We ran r2SCAN+rVV10 on RbLu5Te8 in #12 and found that its average volume per atom is 34.2 Å³/atom.
We ran r2SCAN meta-GGA on Ti6Sn5 in P63/mmc and found that its average volume per atom is 19.3 Å³/atom. Experimentally, Ti6Sn5 (P63/mmc) has a volume of 19.16 Å³/atom (diffraction).
When RhPdPt2 in #123 is calculated with r2SCAN meta-GGA, the average volume per atom is 14.8 Å³/atom.
We ran r2SCAN+rVV10 on Rb2Pb2Se2S in #12 and found that its average volume per atom is 35.7 Å³/atom.
We ran r2SCAN meta-GGA on ScNbO4 in Cmmm and found that its average volume per atom is 11.9 Å³/atom.
We ran r2SCAN meta-GGA on Ta4SnC2As in #187 and found that its average volume per atom is 15.0 Å³/atom.
When SrNbO2N in #108 is calculated with r2SCAN meta-GGA, the average volume per atom is 13.4 Å³/atom.
We ran r2SCAN meta-GGA on Ni7GeSb2 in #139 and found that its average volume per atom is 13.7 Å³/atom.
We ran r2SCAN+rVV10 on PdTeICl in P-1 and found that its average volume per atom is 27.4 Å³/atom.
When V2W7 in #164 is calculated with r2SCAN meta-GGA, the average volume per atom is 15.3 Å³/atom.
When Ag2MnCl4 in #121 is calculated with r2SCAN+U+rVV10, the average volume per atom is 25.5 Å³/atom.
When FeRu2(CO)6Cl6·3H2O in #2 is calculated with r2SCAN+U+rVV10, the average volume per atom is 15.5 Å³/atom. Experimentally, it has a volume of 16.04 Å³/atom (120 K, diffraction).
We ran r2SCAN meta-GGA on ScGa2 in #65 and found that its average volume per atom is 17.7 Å³/atom. In the lab, ScGa2 (Imma) shows a volume of 18.06 Å³/atom (diffraction).
When Zr2Fe3Ga in #194 is calculated with r2SCAN meta-GGA, the average volume per atom is 15.2 Å³/atom.
When NaBaScBr6 in #163 is calculated with r2SCAN+rVV10, the average volume per atom is 33.7 Å³/atom.
We ran r2SCAN+rVV10 on Au3SnBi2 in #63 and found that its average volume per atom is 24.4 Å³/atom.
When La2B4O9 in #2 is calculated with r2SCAN meta-GGA, the average volume per atom is 10.3 Å³/atom.
We ran r2SCAN meta-GGA on MnFePt2 in P4/mmm and found that its average volume per atom is 14.3 Å³/atom.
When LaCo4Zn8 in I4/mmm is calculated with r2SCAN meta-GGA, the average volume per atom is 14.5 Å³/atom.
When YIn2IO8 in Cmmm is calculated with r2SCAN meta-GGA, the average volume per atom is 13.1 Å³/atom.
When Ba4In3Ga in #25 is calculated with r2SCAN meta-GGA, the average volume per atom is 40.0 Å³/atom.
When Sc7Pd2Te2 in #44 is calculated with r2SCAN meta-GGA, the average volume per atom is 22.5 Å³/atom.
When V2MnCoIr2Ga2 in #115 is calculated with r2SCAN meta-GGA, the average volume per atom is 13.3 Å³/atom.
When CaFeAl3 in Pm-3m is calculated with r2SCAN meta-GGA, the average volume per atom is 18.8 Å³/atom.